DFT results

At the PET-OMat-S+D3(BJ) (machine-learned potential) level, CsLuTe2 (R-3m) shows an elastic modulus C44 of 21.54 GPa, a polycrystalline Poisson's ratio ν (Hill average) of 0.251, a longitudinal wave velocity of the polycrystalline aggregate of 2.949 km s⁻¹, a transverse wave speed cT in a polycrystalline solid of 1.700 km s⁻¹ and a Debye temperature (elastic) of 168.5 K.

At the PET-OMat-S (machine-learned potential) level, NbFeNi2 (P4/mmm) shows an elastic modulus C44 of 127.7 GPa, a frequency of the highest optical mode at Γ in the computed cell of 252.7 cm-1, a polycrystalline Poisson's ratio ν (Hill average) of 0.256, a longitudinal wave velocity of the polycrystalline aggregate of 5.748 km s⁻¹, a transverse wave speed cT in a polycrystalline solid of 3.292 km s⁻¹ and a Debye temperature (elastic) of 470.6 K.

At the MACE-MPA-0 (machine-learned potential) level, Co3Pt (P4/mmm) shows an elastic modulus C44 of 133.5 GPa, a frequency of the highest optical mode at Γ in the computed cell of 225.2 cm-1, a polycrystalline Poisson's ratio ν (Hill average) of 0.289, a longitudinal wave velocity of the polycrystalline aggregate of 5.384 km s⁻¹, a transverse wave speed cT in a polycrystalline solid of 2.931 km s⁻¹ and a Debye temperature (elastic) of 421.3 K.

At the PET-OMat-S (machine-learned potential) level, Ta4W2TiAl (P4/mmm) (1 + 1 superlattice) shows an elastic modulus C44 of 58.98 GPa, a polycrystalline Poisson's ratio ν (Hill average) of 0.355, a longitudinal wave velocity of the polycrystalline aggregate of 4.323 km s⁻¹, a transverse wave speed cT in a polycrystalline solid of 2.047 km s⁻¹ and a Debye temperature (elastic) of 265.6 K.

According to PET-OMAD-S (machine-learned potential), RbScSe2 (R3m) has an elastic modulus C44 of 23.94 GPa, a frequency of the highest optical mode at Γ in the computed cell of 271.2 cm-1, a polycrystalline Poisson's ratio ν (Hill average) of 0.257, a longitudinal wave velocity of the polycrystalline aggregate of 4.052 km s⁻¹, a transverse wave speed cT in a polycrystalline solid of 2.318 km s⁻¹ and a Debye temperature (elastic) of 256.4 K.

At the MACE-MPA-0 (machine-learned potential) level, YTaN2 (P63/mmc) shows an elastic modulus C44 of 146.1 GPa, a frequency of the highest optical mode at Γ in the computed cell of 590.6 cm-1, a polycrystalline Poisson's ratio ν (Hill average) of 0.259, a longitudinal wave velocity of the polycrystalline aggregate of 6.769 km s⁻¹, a transverse wave speed cT in a polycrystalline solid of 3.859 km s⁻¹ and a Debye temperature (elastic) of 557.8 K.

At the MACE-MPA-0 (machine-learned potential) level, CdTiGa2 (P4/mmm) shows an elastic modulus C44 of 53.57 GPa, a polycrystalline Poisson's ratio ν (Hill average) of 0.281, a longitudinal wave velocity of the polycrystalline aggregate of 4.713 km s⁻¹, a transverse wave speed cT in a polycrystalline solid of 2.602 km s⁻¹ and a Debye temperature (elastic) of 336.0 K.

At the PET-OMat-S (machine-learned potential) level, NiZnGa (P42/mmc) shows an elastic modulus C44 of 54.40 GPa, a polycrystalline Poisson's ratio ν (Hill average) of 0.289, a longitudinal wave velocity of the polycrystalline aggregate of 4.964 km s⁻¹, a transverse wave speed cT in a polycrystalline solid of 2.703 km s⁻¹ and a Debye temperature (elastic) of 362.0 K.

At the MACE-MPA-0 (machine-learned potential) level, Ti2Ru3Sb2 (R3m) shows an elastic modulus C44 of 80.69 GPa, a polycrystalline Poisson's ratio ν (Hill average) of 0.322, a longitudinal wave velocity of the polycrystalline aggregate of 6.071 km s⁻¹, a transverse wave speed cT in a polycrystalline solid of 3.114 km s⁻¹ and a Debye temperature (elastic) of 405.5 K.

At the SevenNet-l3i5 (machine-learned potential) level, Ga2AlInO4 (R-3m) (1 + 1 superlattice) shows an elastic modulus C44 of 45.38 GPa, a polycrystalline Poisson's ratio ν (Hill average) of 0.115, a longitudinal wave velocity of the polycrystalline aggregate of 4.820 km s⁻¹, a transverse wave speed cT in a polycrystalline solid of 3.180 km s⁻¹ and a Debye temperature (elastic) of 440.2 K.

At the MACE-MPA-0 (machine-learned potential) level, TiNi2Si2 (I4/mmm) shows an elastic modulus C44 of 89.66 GPa, a polycrystalline Poisson's ratio ν (Hill average) of 0.292, a longitudinal wave velocity of the polycrystalline aggregate of 6.985 km s⁻¹, a transverse wave speed cT in a polycrystalline solid of 3.788 km s⁻¹ and a Debye temperature (elastic) of 533.5 K.

According to MACE-MPA-0 (machine-learned potential), HfGeO4 (I41/amd) has an elastic modulus C44 of 74.18 GPa, a frequency of the highest optical mode at Γ in the computed cell of 867.2 cm-1, a polycrystalline Poisson's ratio ν (Hill average) of 0.329, a longitudinal wave velocity of the polycrystalline aggregate of 6.399 km s⁻¹, a transverse wave speed cT in a polycrystalline solid of 3.232 km s⁻¹ and a Debye temperature (elastic) of 473.1 K.

At the EAM (force field) level, FeCoNi2 (P4/mmm) shows an elastic modulus C44 of 109.9 GPa, a frequency of the highest optical mode at Γ in the computed cell of 311.1 cm-1, a polycrystalline Poisson's ratio ν (Hill average) of 0.325, a longitudinal wave velocity of the polycrystalline aggregate of 5.329 km s⁻¹, a transverse wave speed cT in a polycrystalline solid of 2.713 km s⁻¹ and a Debye temperature (elastic) of 405.2 K.

According to PET-OMat-S (machine-learned potential), ZrIr2Cu (P4/mmm) has an elastic modulus C44 of 112.1 GPa, a polycrystalline Poisson's ratio ν (Hill average) of 0.301, a longitudinal wave velocity of the polycrystalline aggregate of 4.825 km s⁻¹, a transverse wave speed cT in a polycrystalline solid of 2.574 km s⁻¹ and a Debye temperature (elastic) of 344.9 K.

According to SevenNet-l3i5 (machine-learned potential), Hg2OTe (I-42d) (remark: doubtful: it relaxed to a cell whose proportions differ from the given one's by over 8%) has an elastic modulus C44 of 6.69 GPa, a frequency of the highest optical mode at Γ in the computed cell of 352.9 cm-1, a polycrystalline Poisson's ratio ν (Hill average) of 0.456, a longitudinal wave velocity of the polycrystalline aggregate of 2.775 km s⁻¹, a transverse wave speed cT in a polycrystalline solid of 0.786 km s⁻¹ and a Debye temperature (elastic) of 90.61 K.

At the MACE-MPA-0 (machine-learned potential) level, Ti2Co4CuRh (P4/mmm) (1 + 1 superlattice) shows an elastic modulus C44 of 142.2 GPa, a polycrystalline Poisson's ratio ν (Hill average) of 0.294, a longitudinal wave velocity of the polycrystalline aggregate of 6.362 km s⁻¹, a transverse wave speed cT in a polycrystalline solid of 3.436 km s⁻¹ and a Debye temperature (elastic) of 495.3 K.

At the MACE-MPA-0 (machine-learned potential) level, Sr2VO3 (P-3m1) (remark: not the ground state) shows an elastic modulus C44 of 80.56 GPa, a frequency of the highest optical mode at Γ in the computed cell of 432.5 cm-1, a polycrystalline Poisson's ratio ν (Hill average) of 0.235, a longitudinal wave velocity of the polycrystalline aggregate of 6.267 km s⁻¹, a transverse wave speed cT in a polycrystalline solid of 3.688 km s⁻¹ and a Debye temperature (elastic) of 496.3 K.

According to PBEsol, YbPdPtPb (P4/mmm) (1 + 1 superlattice) has an elastic modulus C44 of 33.02 GPa, a polycrystalline Poisson's ratio ν (Hill average) of 0.345, a longitudinal wave velocity of the polycrystalline aggregate of 3.133 km s⁻¹, a transverse wave speed cT in a polycrystalline solid of 1.524 km s⁻¹ and a Debye temperature (elastic) of 191.1 K.

According to PET-OMAD-S (machine-learned potential), ScCu2Al3 (P6/mmm) has an elastic modulus C44 of 70.25 GPa, a polycrystalline Poisson's ratio ν (Hill average) of 0.223, a longitudinal wave velocity of the polycrystalline aggregate of 6.576 km s⁻¹, a transverse wave speed cT in a polycrystalline solid of 3.927 km s⁻¹ and a Debye temperature (elastic) of 519.3 K.

According to PET-OMat-S (machine-learned potential), Ta2VFe (P4/mmm) has an elastic modulus C44 of 67.66 GPa, a polycrystalline Poisson's ratio ν (Hill average) of 0.347, a longitudinal wave velocity of the polycrystalline aggregate of 4.664 km s⁻¹, a transverse wave speed cT in a polycrystalline solid of 2.257 km s⁻¹ and a Debye temperature (elastic) of 306.0 K.

According to PET-OMat-S (machine-learned potential), Ca2La2Zn2Al (R-3m) (2 + 2 superlattice) has an elastic modulus C44 of 5.11 GPa, a frequency of the highest optical mode at Γ in the computed cell of 220.2 cm-1, a polycrystalline Poisson's ratio ν (Hill average) of 0.346, a longitudinal wave velocity of the polycrystalline aggregate of 3.198 km s⁻¹, a transverse wave speed cT in a polycrystalline solid of 1.552 km s⁻¹ and a Debye temperature (elastic) of 169.5 K.

At the PET-OMat-S (machine-learned potential) level, Cu3C (R-3c) shows an elastic modulus C44 of 33.30 GPa, a frequency of the highest optical mode at Γ in the computed cell of 658.6 cm-1, a polycrystalline Poisson's ratio ν (Hill average) of 0.368, a longitudinal wave velocity of the polycrystalline aggregate of 3.742 km s⁻¹, a transverse wave speed cT in a polycrystalline solid of 1.712 km s⁻¹ and a Debye temperature (elastic) of 254.8 K.

According to SevenNet-l3i5 (machine-learned potential), TiPtCuAu (I-4m2) has an elastic modulus C44 of 42.90 GPa, a frequency of the highest optical mode at Γ in the computed cell of 174.5 cm-1 and a polycrystalline Poisson's ratio ν (Hill average) of 0.406.

According to MACE-MPA-0 (machine-learned potential), 2H-SiC has an elastic modulus C44 of 128.2 GPa, a polycrystalline Poisson's ratio ν (Hill average) of 0.202, an empirically estimated Vickers hardness of 24.42 GPa, a longitudinal wave velocity of the polycrystalline aggregate of 11.76 km s⁻¹, a transverse wave speed cT in a polycrystalline solid of 7.182 km s⁻¹ and a Debye temperature (elastic) of 1074 K. Experiment gives SiC (3C, F-43m) a Debye temperature of 1200 K (quoted as acoustic-phonon Debye temperature, approximate). Experiment gives SiC (phase not stated) a Poisson's ratio of 0.17 (dense ceramic), a Knoop hardness of 2500 kgf/mm² (100 g load, average), a longitudinal speed of sound of 11400 m/s (ceramic, sintered plate, average of nine points, ultrasonic pulse-echo) and a transverse speed of sound of 7.54 km/s (ceramic, armour-grade tile, density 3.152 g/cm3, ultrasonic).

According to PET-MAD-S 1.6 (machine-learned potential), ZrTiSi (P4/nmm) (1 + 1 superlattice) has an elastic modulus C44 of 55.48 GPa, a frequency of the highest optical mode at Γ in the computed cell of 370.0 cm-1 and a polycrystalline Poisson's ratio ν (Hill average) of 0.314.

According to PBEsol, AgInSe2 (R-3m) has an elastic modulus C44 of 12.33 GPa, a polycrystalline Poisson's ratio ν (Hill average) of 0.382, a longitudinal wave velocity of the polycrystalline aggregate of 3.698 km s⁻¹, a transverse wave speed cT in a polycrystalline solid of 1.616 km s⁻¹ and a Debye temperature (elastic) of 194.9 K. In experiments on AgInSe2 (I-42d), the longitudinal speed of sound is 3.3 km/s (by ultrasonic resonance interference, on a polycrystal). In experiments on AgInSe2 (chalcopyrite, I-42d), the Debye temperature is 138 K (single crystal). In experiments on AgInSe2 (tetragonal chalcopyrite, I-42d), the transverse speed of sound is 1.515 km/s (ceramic, ultrasonic resonance interference).

At the EAM (force field) level, MoFePt2 (P4/mmm) shows an elastic modulus C44 of 70.18 GPa, a frequency of the highest optical mode at Γ in the computed cell of 213.7 cm-1, a polycrystalline Poisson's ratio ν (Hill average) of 0.388, a longitudinal wave velocity of the polycrystalline aggregate of 4.106 km s⁻¹, a transverse wave speed cT in a polycrystalline solid of 1.757 km s⁻¹ and a Debye temperature (elastic) of 243.7 K.

According to LDA, MnCrB4 (P6/mmm) (2 + 2 superlattice) (remark: doubtful) has an elastic modulus C44 of 179.1 GPa, a spin-orbit-induced magnetic anisotropy energy (positive for an easy axis) of -0.034 meV per atom, a magneto-crystalline anisotropy energy (MAE) per volume (positive values favour an easy axis) of -0.755 MJ/m³, an orbital magnetic moment μL of the most magnetic species of -0.002 μ_B, a polycrystalline Poisson's ratio ν (Hill average) of 0.238 and a longitudinal wave velocity of the polycrystalline aggregate of 9.817 km s⁻¹.

According to EAM (force field), Mg4PdPtCu6 (R-3m) (1 + 1 superlattice) (remark: doubtful: it relaxed to a cell whose proportions differ from the given one's by over 8%) has an elastic modulus C44 of 35.40 GPa, a polycrystalline Poisson's ratio ν (Hill average) of 0.347, a longitudinal wave velocity of the polycrystalline aggregate of 4.704 km s⁻¹, a transverse wave speed cT in a polycrystalline solid of 2.279 km s⁻¹ and a Debye temperature (elastic) of 305.0 K.

At the MACE-MPA-0 (machine-learned potential) level, Hf2CrCd (P4/mmm) shows an elastic modulus C44 of 51.95 GPa, a frequency of the highest optical mode at Γ in the computed cell of 199.8 cm-1, a polycrystalline Poisson's ratio ν (Hill average) of 0.304, a longitudinal wave velocity of the polycrystalline aggregate of 3.520 km s⁻¹, a transverse wave speed cT in a polycrystalline solid of 1.869 km s⁻¹ and a Debye temperature (elastic) of 232.4 K.

According to MACE-MPA-0 (machine-learned potential), FeCo4Pd3 (I4/mmm) has an elastic modulus C44 of 106.7 GPa, a frequency of the highest optical mode at Γ in the computed cell of 216.4 cm-1, a polycrystalline Poisson's ratio ν (Hill average) of 0.303, a longitudinal wave velocity of the polycrystalline aggregate of 5.441 km s⁻¹, a transverse wave speed cT in a polycrystalline solid of 2.894 km s⁻¹ and a Debye temperature (elastic) of 410.0 K.

At the PBEsol level, SrO (P63/mmc) shows an elastic modulus C44 of 38.12 GPa, a polycrystalline Poisson's ratio ν (Hill average) of 0.273, a longitudinal wave velocity of the polycrystalline aggregate of 5.447 km s⁻¹, a transverse wave speed cT in a polycrystalline solid of 3.045 km s⁻¹ and a Debye temperature (elastic) of 396.2 K. Experiment gives SrO (Fm-3m) a Poisson's ratio of 0.212 (300 K, Hill average of single-crystal elastic constants), a longitudinal speed of sound of 5.761 km/s (240 K, Hill average of single-crystal elastic constants) and a transverse speed of sound of 3.43 km/s (300 K, Hill average of single-crystal elastic constants). Experiment gives SrO (rock salt, Fm-3m) a Debye temperature of 446 K (calorimetric, from very high temperature heat capacity).